Calculated properties

## CoPtPd<sub>2</sub>Si<sub>4</sub> (No. 6), ε_[010] = +2%, uniaxial
DFT (PBEsol) results
maximum first-shell Si–neighbour separation r<sub>max</sub>: 2.662 Å
mean transverse normal strain: -0.795 %

## InAl<sub>2</sub>N<sub>3</sub> (No. 36), ε_[001] = -0.75%, uniaxial
DFT (r2SCAN) results
ΔE vs. the undeformed cell: 0.532 meV atom⁻¹
uniaxial stress σ (positive in tension): -1.751 GPa

## GeSi7C8 (P3m1)
MACE-MPA-0 (machine-learned potential) results
lowest zone-centre optic mode frequency (negative when imaginary): 88.62 1/cm

## simple cubic elemental bismuth
DFT (PBEsol) results
average volume per atom: 33.5 Å³/atom
experiment: Bi (R-3m): volume 35.38 Å³/atom (diffraction)

## lithium metagallate (No. 123)
HSE06@PBE results
calculated bandgap energy: 3.26 eV
experiment: LiGaO2 (Pna21): band gap 5.6 eV (powder, optical band gap)

## elemental iron (No. 229), relaxed from bcc
SevenNet-l3i5 (machine-learned potential) results
incompressibility: 103 GPa
experiment: bulk modulus 160 GPa (approximate)

## hexagonal-diamond germanium, (10-10) plane strained biaxially by -2.4%
GFN1-xTB (tight binding) results
remark: without LO-TO splitting
highest-frequency Γ mode without LO–TO splitting: 246 1/cm
experiment: unstrained Ge (4-layer polytype, P63/mmc): highest zone-centre phonon 299 cm⁻¹ (powder, Raman)

## Al<sub>2</sub>SeS (No. 11)
DFT-LDA results
directional harmonic mean hole mass ⟨1/m<sub>h</sub>*⟩⁻¹: 0.451 m_0

## Mg<sub>2</sub>HgTe<sub>3</sub> (No. 44)
PET-OMat-S (machine-learned potential) results
remark: without LO-TO splitting
highest-frequency Γ mode without LO–TO splitting: 242 1/cm

## Ni<sub>3</sub>Zn<sub>3</sub>Ge<sub>2</sub> (No. 6), (001) plane strained biaxially by +1%
DFT (PBEsol) results
lattice constant a: 4.477 Å
cell parameter along the b axis: 4.246 Å
c: 5.297 Å
density: 8.535 g/cm³
average distance from each atom to its closest neighbor: 2.511 Å
shortest center-to-vertex distance in the Ni coordination polyhedron: 2.505 Å

## ScZnInO<sub>4</sub> (No. 160)
DFT (PBE) results
remark: without LO-TO splitting
highest-frequency Γ mode without LO–TO splitting: 628 1/cm

## Ba2MnVO6 (Pmm2), -3% biaxial strain in the (001) plane
CHGNet 0.3.0 (machine-learned potential) results
ΔE vs. the undeformed cell: 11.23 meV atom⁻¹
avg. in-plane stress (+ = tension): -4.091 GPa

## ZrWGe<sub>2</sub> (No. 187)
PET-OMat-S (machine-learned potential) results
enthalpy of formation: 0.02 eV atom⁻¹

## HfWC<sub>2</sub> (No. 123)
DFT (r2SCAN) results
average volume per atom: 11.2 Å³/atom

## Mn<sub>3</sub>Fe<sub>9</sub>O<sub>16</sub> (No. 25)
PBE+U results
largest local magnetic moment (spin contribution): 4.560 μB

## GeSb<sub>2</sub>O<sub>6</sub> (No. 146)
hybrid DFT (HSE06) results
calculated lowest direct bandgap: 3.136 eV

## Ge<sub>2</sub>Bi<sub>2</sub>Te<sub>5</sub> (No. 8)
PET-OMat-S (machine-learned potential) results
enthalpy of formation: -0.11 eV atom⁻¹
experiment: Ge2Bi2Te5 (P-3m1): formation enthalpy -210 kJ/mol (powder, 298 K, EMF of concentration cells)

## MgZnO<sub>2</sub> (No. 160), +3% equibiaxial strain in (0001), other strain components zero
DFT (PBE) results
ΔE vs. the undeformed cell: 18.68 meV atom⁻¹
avg. in-plane stress (+ = tension): 7.850 GPa

## Si<sub>3</sub>GeSn<sub>2</sub> (No. 44), +1.5% equibiaxial strain in (001), other strain components zero
DFT (PBEsol) results
average distance from each atom to its closest neighbor: 2.523 Å
shortest center-to-vertex distance in the Ge coordination polyhedron: 2.475 Å
maximum first-shell Ge–neighbour separation r<sub>max</sub>: 2.631 Å

## HfWSiPd (No. 47)
DFT (PBE) results
lowest zone-centre optic mode frequency (negative when imaginary): 88.80 1/cm

## hafnium(IV) carbide (No. 225), with the lattice vectors of NbC
DFT (PBE) results
D(E) averaged from about 0.2 eV below to about 0.2 eV above E<sub>F</sub>: 0.137 states/eV per atom

## ZrTi3Si4 (Pm), -0.5% biaxial strain in the (001) plane
DFT-LDA results
average volume per atom: 14.8 Å³/atom

## 2H-zinc(II) sulfide, (0001) plane strained biaxially by -0.5%
GW (G₀W₀@PBE) results
calculated lowest direct bandgap: 3.228 eV
experiment: unstrained ZnS (P63mc): band gap 3.87 eV

## VSeS (No. 187)
PBE+D3(BJ) results
remark: without LO-TO splitting
highest-frequency Γ mode without LO–TO splitting: 413 1/cm

## Ta<sub>2</sub>Nb<sub>2</sub>CuAgAl<sub>10</sub> (No. 139), (001) plane strained biaxially by +2%
PW91 results
remark: doubtful: the average over energy may be far from the value at the Fermi level itself, and can even change the other way
D(E) averaged from about 0.4 eV below to about 0.4 eV above E<sub>F</sub>: 0.605 states/eV per atom

## AsF4I (P4/nmm), on the lattice of PF4I
PBE+D3(BJ) results
average distance from each atom to its closest neighbor: 2.017 Å
mean As-site bond distance (CN = 4): 1.738 Å

## Ta<sub>2</sub>Ru<sub>3</sub>Co<sub>3</sub> (No. 47)
PET-OMat-S (machine-learned potential) results
remark: without LO-TO splitting
highest-frequency Γ mode without LO–TO splitting: 218 1/cm

## Ru<sub>7</sub>Co (No. 38), ε_[001] = -0.5%, uniaxial
DFT-LDA results
calculated bandgap energy: 0.00 eV

## B1 cadmium(II) selenide
DFT (PBEsol) results
average volume per atom: 22.5 Å³/atom
experiment: CdSe (P63mc): volume 28.05 Å³/atom (diffraction)

## AuTe2I (Pmma), -2.4% uniaxial strain along [010], other dimensions held
DFT (r2SCAN) results
remark: doubtful
D(E) averaged from about 0.2 eV below to about 0.2 eV above E<sub>F</sub>: 0.076 states/eV per atom

## InGa<sub>3</sub>N<sub>2</sub>As<sub>2</sub> (No. 6), (001) plane strained biaxially by +0.75%
WC results
D(E) averaged from about 0.2 eV below to about 0.2 eV above E<sub>F</sub>: 0.108 states/eV per atom
ΔE vs. the undeformed cell: 1.091 meV atom⁻¹
avg. in-plane stress (+ = tension): 1.279 GPa

## B<sub>3</sub>InN<sub>2</sub>As<sub>2</sub> (No. 156)
PET-OMAD-S (machine-learned potential) results
average volume per atom: 12.3 Å³/atom